First-principles data

Q: What does r²SCAN give for Ti2Ta2Mn (space group Fmmm, orthorhombic)?
A: The atomic volume is 16.0 Å^3/atom.

Task: estimate the PBEsol result for TlInCl3 (space group R3, rhombohedral).
Answer: atomic volume 31.1 Å^3/atom

Task: estimate the HSEsol result for wolframite NiWO4 (remark: not the ground state).
Answer: atomic volume 10.4 Å^3/atom
Experiment gives it a volume of 10.65 Å³/atom (diffraction).

Task: estimate the PBEsol result for SnPbGe3Si3 (space group Pm, monoclinic).
Answer: atomic volume 24.8 Å^3/atom

Task: estimate the r²SCAN result for Ca2AuP (space group Fm-3m, cubic).
Answer: atomic volume 22.6 Å^3/atom

Q: What does SevenNet-l3i5 (machine-learned potential) give for ordered Mg0.75Cd0.25O (space group P4/mmm, tetragonal)?
A: The atomic volume is 10.9 Å^3/atom.

Task: estimate the SCAN+rVV10 result for MoVS3Te (space group P3m1).
Answer: atomic volume 19.5 Å^3/atom

Q: What does r2SCAN+D3(BJ) give for CuF3 (space group C2/m, monoclinic) (biaxially strained by -1.6% in the (001) plane)?
A: The atomic volume is 11.8 Å^3/atom.

Task: estimate the PET-OMat-S (machine-learned potential) result for AuCuZn2 (space group Pmmn, orthorhombic).
Answer: atomic volume 14.6 Å^3/atom
In the lab, AuCuZn2 (Fm-3m) shows a volume of 14.38 Å³/atom (diffraction).

Task: estimate the rev-vdW-DF2 result for BaIr2As2 (space group I4/mmm, tetragonal).
Answer: atomic volume 21.7 Å^3/atom

Q: What does PET-MAD-S 1.6 (machine-learned potential) give for CaZnGe (space group F-43m, cubic)?
A: The atomic volume is 21.6 Å^3/atom.

Task: estimate the TM result for CrNi4 (space group I4/m).
Answer: atomic volume 10.4 Å^3/atom